Computed values

| Compound | Space group | System | lab value | Method | Remark | Result |
|---|---|---|---|---|---|---|
| C28H20N2O2S2 | P21/c, no. 14 | 2 GPa | C28H20N2O2S2 (P21/c) at ambient pressure: volume = 10.08 Å³/atom (123 K, diffraction) | r2SCAN+D3(BJ) | - | average volume per atom 9 Å³/atom |
| C7H9N | C2/c, no. 15 | 1.5 GPa | - | HSE06+D3 | - | min. optical phonon freq. at Γ (imag. as negative) 56.18 cm⁻¹ |
| Cu3S2Se | R3m, no. 160 | - | - | N12 | - | elastic constant C33 137.3 GPa; elastic constant C44 16.08 GPa; ν_VRH 0.416; polycrystalline longitudinal sound velocity 4.466 km s⁻¹; S-wave velocity of the polycrystalline material 1.690 km s⁻¹; Θ_D (elastic) 218.2 K |
| Pb3Au2 | P63/mmc, no. 194 | - | - | DFT (PBEsol) | - | average volume per atom 26 Å³/atom |
| AgAuAl | Cmmm | - | - | PET-OMat-S (machine-learned potential) | - | average volume per atom 17 Å³/atom |
| MnTaSe5 | P21/m, no. 11 | +0.75% [010] uniaxial strain | - | r2SCAN+rVV10 | not the ground state | net magnetic moment μ 0.6 μB per atom |
| cubic titanium trialuminide | - | +1.5% (001) biaxial strain | - | r2SCAN meta-GGA | - | electronic density of states near the Fermi level (within about 0.2 eV) 0.563 states/eV per atom; average Fermi velocity 5.318 10⁵ m/s; strain energy 4.891 meV per atom; mean biaxial stress (tension positive) 3.370 GPa |
| AuAsSe | P21/m, no. 11 | 4.5 GPa | - | optB88-vdW | doubtful | electronic density of states near the Fermi level (within about 0.2 eV) 0.370 states/eV per atom |
| PtCo4Nb | F-43m, no. 216 | - | - | r2SCAN meta-GGA | - | net magnetic moment μ 1.1 μB per atom |
| NiCo4WSi9 | R3m, no. 160 | ε = -3.6% along [1-100], all other strain components zero | - | HISS | - | electronic density of states near the Fermi level (within about 0.4 eV) 0.236 states/eV per atom |
| Hf2WSe3Te3 | Cm, no. 8 | 4 GPa | - | r2SCAN+SOC | - | calculated band gap 0.0 eV |
| Pd | Fm-3m | +1.5% biaxial strain in the (111) plane, other dimensions held | - | LAK | - | electronic density of states near the Fermi level (within about 0.2 eV) 2.413 states/eV per atom; average Fermi velocity 2.503 10⁵ m/s; strain energy 6.492 meV per atom; mean biaxial stress (tension positive) 3.923 GPa |
| GeSi3 | P3m1 | - | - | r2SCAN meta-GGA | - | crystal density 3.149 g/cc; mean nearest-neighbour (NN) spacing 2.368 Å; unit-cell parameter a 3.866 Å; lattice constant c 19.18 Å; ⟨d⟩ from the Ge site to its 4 NNs 2.390 Å |
| PtRu | P4/mmm, no. 123 | - | - | DFT-LDA | - | average volume per atom 14 Å³/atom |
| PbCO3 | Pmmn | - | - | DFT-LDA | doubtful | directionally averaged hole effective mass (harmonic mean) 2.442 m0 |
| Al6TiCo | P-6m2, no. 187 | - | - | r2SCAN meta-GGA | - | electronic density of states near the Fermi level (within about 0.2 eV) 0.402 states/eV per atom |
| CuAuAl2Se4 | I-4 | - | - | MACE-MPA-0 (machine-learned potential) | - | average volume per atom 24 Å³/atom |
| K2PdNiH6 | P-3m1 | - | - | RPA@r2SCAN | - | E_f -0.1 eV per atom |
| La5Cd2Sn | I4/mcm | - | - | HSE06 hybrid DFT | doubtful: it includes the strain energy of another functional's geometry | E_f -0.4 eV per atom |
| SnCd2SiP4 | I-4, no. 82 | - | - | r2SCAN meta-GGA | - | average volume per atom 23 Å³/atom |
| RaAs2O6 | P-31m, no. 162 | +0.8% [1-100] uniaxial strain | - | SOGGA | - | average volume per atom 14 Å³/atom |
| W2TiGe2 | P4/mbm, no. 127 | - | - | PET-MAD-S 1.6 (machine-learned potential) | - | average volume per atom 16 Å³/atom |
| Li2CdSiS2Se2 | Pc | - | - | DFT (PBEsol) | - | conduction-band effective mass 0.22 m0 |
| CuSr2O2I | R-3m, no. 166 | -0.8% (0001) biaxial strain | - | PET-MAD-S 1.6 (machine-learned potential) | - | strain energy 0.960 meV per atom; mean biaxial stress (tension positive) -0.812 GPa |
| CuSrO2 | Cmmm, no. 65 | - | - | r2SCAN meta-GGA | - | average volume per atom 13 Å³/atom |
| Ga3In2P4Sb | Cm, no. 8 | +2.4% [010] uniaxial strain | - | r2SCAN meta-GGA | doubtful | conduction-band effective mass 0.08 m0 |
| Cr5Ta3 | P4/mmm, no. 123 | lattice parameters set to V3Cr5 values | - | r2SCAN meta-GGA | - | electronic density of states near the Fermi level (within about 0.2 eV) 0.513 states/eV per atom |
| ZnHgCd2S4 | Pm, no. 6 | +3% equibiaxial strain in (001), other strain components zero | - | DFT (PBEsol) | - | calculated band gap 0.6 eV |
| CoAu6In2 | C2/m | - | - | r2SCAN meta-GGA | - | ⟨d⟩ from the Co site to its 12 NNs 2.896 Å |
| CdSiCl6 | R-3, no. 148 | - | - | HSE06+BSE | - | E_b (lowest direct exciton) 0.615 eV; refractive index at 589 nm including excitonic effects 2.109 |
| gurimite (barium orthovanadate) | - | +2% equibiaxial strain in (0001), other strain components zero | - | DFT (PBEsol) | - | conduction-band effective mass 1.94 m0 |
| LaCu2AsP | Cmcm | - | - | r2SCAN meta-GGA | - | average volume per atom 18 Å³/atom |